Cd5HgS3Te3 (P3m1), -1% biaxial strain in the (11-20) plane by PBE => E_strain 1.290 meV atom⁻¹, average of the two in-plane principal stresses (tension taken as positive) -0.590 GPa
orthorhombic Sn2SiGeO8 (#71) by PBE => hole effective mass (harmonic mean over directions) 1.421 m_e, G_VRH 108.0 GPa, aggregate Young's modulus Y (VRH) 275.4 GPa, VRH Poisson's ratio 0.274, polycrystalline longitudinal sound velocity 7.583 km s⁻¹
orthorhombic Mo3ReS8 (#44), at 2 GPa by GFN1-xTB (tight binding) (remark: doubtful: it relaxed to a cell whose proportions differ from the given one's by over 8%) => atomic volume 17.1 Å^3/atom
hexagonal MoWS2Se2 (#187) by PBE => calculated lowest direct bandgap 0.653 eV [measured: MoWS2Se2 (alloy, P63/mmc): optical gap = 1.74 eV (nanostructure, UV-Vis absorbance)]
monoclinic YSc2AlN4 (#8) by PET-OMAD-S (machine-learned potential) (remark: without LO-TO splitting) => highest phonon wavenumber at q = 0 (without LO–TO splitting) 652 1/cm
orthorhombic BaAg2ZrTe4 (#35), at 1 GPa by PBE => calculated lowest direct bandgap 1.487 eV
orthorhombic Mg4SSeTe2 (#39) by r2SCAN+rVV10 => electron band mass 0.22 m_e
fluorite-type SiO2 by PBE => static relative permittivity 43.4 [measured: SiO2 (amorphous, fused silica): static permittivity = 3.78]